YbMnSi (Pnma): calculated and measured properties

### Volume
| source | value | notes |
|---|---|---|
| r2SCAN meta-GGA | 19.12 Å³/atom | calculated |
| measured | 17.87 Å³/atom | diffraction |